Calculated properties

F3 La2 Lu2 N3 (Pm, #6), -1% isotropic strain within the (001) plane / HSEsol / theoretical smallest valence-to-conduction band gap at the same k-point 3.019 eV
Al2PAs (R3m), +2.4% biaxial strain in the (0001) plane, other dimensions held / HSE06@PBE / theoretical smallest valence-to-conduction band gap at the same k-point 2.634 eV
Hf1 O6 Si2 (C222, #21), at p = 2 GPa / AM05 / theoretical smallest valence-to-conduction band gap at the same k-point 5.458 eV
zinc silicon nitride (ZnSiN₂) (R3m, #160) / DFT-r2SCAN / theoretical smallest valence-to-conduction band gap at the same k-point 0.958 eV
GeS2 (P42/nmc) / GW (G0W0@PBE) / theoretical smallest valence-to-conduction band gap at the same k-point 2.403 eV
ordered Sc₀.₅Ga₀.₅N (R3̄m, #166), lattice parameters set to ScInN₂ values / HSEsol+SOC / theoretical smallest valence-to-conduction band gap at the same k-point 2.626 eV
ordered In₀.₅Al₀.₅N (P3m1, #156), uniaxial strain ∥ [0001]: +0.5% / GW (G0W0@PBE) / theoretical smallest valence-to-conduction band gap at the same k-point 1.738 eV [observed: In0.5Al0.5N (alloy, wurtzite, P63mc): optical gap 2.56 eV (film, sputtered on sapphire, degenerate n-type 10^20-10^21 cm-3, Burstein-Moss shifted)]
ordered LiI₀.₅Br₀.₅ (P4/mmm, #123) / DFT-HSE06 / theoretical smallest valence-to-conduction band gap at the same k-point 5.511 eV
rock-salt rubidium iodide / GW (G0W0@PBE) / theoretical smallest valence-to-conduction band gap at the same k-point 5.988 eV [observed: band gap 6.1 eV (rocksalt)]
Na3 S3 Sb1 Se1 (R3m, #160) / HSE06@PBE / theoretical smallest valence-to-conduction band gap at the same k-point 2.826 eV
cubic strontium titanate (Pm3̄m, #221) / revPBE / theoretical smallest valence-to-conduction band gap at the same k-point 2.217 eV [observed: smallest direct gap 3.75 eV (perovskite, ellipsometry)]
ordered RuGe₀.₅Si₀.₅ (P2₁, #4), uniaxial strain ∥ [010]: -1.5% / DFT-r2SCAN / theoretical smallest valence-to-conduction band gap at the same k-point 0.333 eV [observed: unstrained RuGe0.5Si0.5 (alloy, P213): band gap 0.2 eV (electrical transport)]
rock-salt cadmium sulfide / HSE06@PBE / theoretical smallest valence-to-conduction band gap at the same k-point 2.883 eV [observed: CdS (P63mc): band gap 2.4 eV (bulk)]
lead titanate (PbTiO₃) (P4mm, #99), +1.2% isotropic strain within the (001) plane / GW (G0W0@PBE) / theoretical smallest valence-to-conduction band gap at the same k-point 3.207 eV
Bi2 O6 Pb1 Sn1 (Pmm2, #25) / PBE0 / theoretical smallest valence-to-conduction band gap at the same k-point 2.753 eV
Al1 Ga1 S1 Se1 (P3m1, #156), -1.2% isotropic strain within the (0001) plane / PBE+D3(BJ) / theoretical smallest valence-to-conduction band gap at the same k-point 1.966 eV
Cd2 Hg1 S2 Se1 (P3m1, #156), at p = 2 GPa / AM05 (remark: doubtful: the differences between the cells may be largely numerical noise or rounding) / theoretical smallest valence-to-conduction band gap at the same k-point 0.199 eV
Al4 Ga1 N6 Y1 (Cm, #8), +0.5% isotropic strain within the (001) plane / PBE0@PBE / theoretical smallest valence-to-conduction band gap at the same k-point 4.709 eV
Cd4 S3 Se2 Zn1 (R3m, #160) / DFT (LDA) / theoretical smallest valence-to-conduction band gap at the same k-point 0.322 eV
Bi2ScAlO6 (P-6m2) / AM05 / theoretical smallest valence-to-conduction band gap at the same k-point 1.551 eV
yttrium chromite (YCrO₃) (Pnma, #62), AFM stacking of FM (110) layers / DFT-HSE06 / theoretical smallest valence-to-conduction band gap at the same k-point 4.437 eV / largest single-site spin moment (m_max) 2.842 μ_B [observed: YCrO3 (orthorhombic perovskite, Pnma): ordered moment 3 μB (for Cr, neutron diffraction)]
cubic lead hafnate, initialized in Pm-3m symmetry / DFT-PBEsol / theoretical smallest valence-to-conduction band gap at the same k-point 2.392 eV [observed: PbHfO3 (perovskite, Pbam): band gap 3.4 eV (optical measurement)]
lanthanum scandate (LaScO₃) (P3m1, #156), at p = 8 GPa / DFT-PBEsol / theoretical smallest valence-to-conduction band gap at the same k-point 3.960 eV [observed: LaScO3 (Pnma) at ambient pressure: band gap 6.0 eV (onset of optical conductivity)]
tin dioxide (SnO₂), atomically thin sheet / HSE06@PBE / theoretical smallest valence-to-conduction band gap at the same k-point 4.948 eV